TlCuZrN2 (P-4m2) by BLYP => energy of formation -0.50 eV/atom
ordered Cd0.5Zn0.5S (R3m) by HSE06@PBE => computed smallest direct gap 2.234 eV
ordered Mg0.5Cd0.5S0.5Se0.5 (P3m1) by GLLB-SC => hole mass (harmonic mean over directions) 0.564 m_e
SiGe2N4 (P21/m) by HSE06@PBE => computed band gap 4.11 eV
Fe2PtPd2Ni3 (Pmm2), in the Fe2CoPd2Ni3 lattice by GGA-PBE => net moment 1.13 μB/atom
HgBiS2 (P3m1) by rev-vdW-DF2 => volume 31.3 Å³/atom
ordered Ge0.5Si0.5O2 (P21/c), under uniaxial strain of -0.75% in the [001] direction by GGA-PBEsol => hole mass (harmonic mean over directions) 1.265 m_e, energy relative to the unstrained cell 0.474 meV/atom, uniaxial stress, positive in tension -2.372 GPa
Y2CdS4 thiospinel, at a pressure of 1 GPa by r²SCAN => computed band gap 1.56 eV
Ni (Fd-3m) by PBE+rVV10L => density of states within about 0.2 eV of the Fermi level 2.088 states/eV per atom, spin polarisation near the Fermi level -66.90 %, largest spin moment on one atom 0.585 μB; vs measured: Ni (Fm-3m): ordered moment 0.62 μB (for Ni, neutron scattering)
cubic LaAlO3, strained +0.75% in shear between [110] and [001] by optB88-vdW => computed smallest direct gap 3.513 eV; vs measured: unstrained LaAlO3 (perovskite, R-3c): band gap 5.6 eV
PbBi2SnO6 (R32), at a pressure of 7.5 GPa by GGA-PBEsol => computed band gap 0.57 eV
ordered PdGe0.4Si0.6 (C2/m) by GGA-PBEsol => volume 15.4 Å³/atom
WSSe, 2D sheet by GGA-PBEsol (remark: doubtful) => mean electron mass 0.62 m_e
ordered VTa0.5Nb0.5O4 (C2/m), +3% biaxial strain parallel to (100) by GGA-PBEsol => net moment 0.32 μB/atom
Ta4NbVN6 (P-6), at a pressure of 5 GPa by AM05 => density of states within about 0.4 eV of the Fermi level 0.198 states/eV per atom
Nb3Mo4 (C2/m) by r²SCAN => lattice constant a 10.22 Å, lattice constant b 3.202 Å, lattice constant c 7.157 Å, density 9.485 g/cm³, mean distance to the nearest neighbour 2.749 Å, β of the conventional cell 97.80 °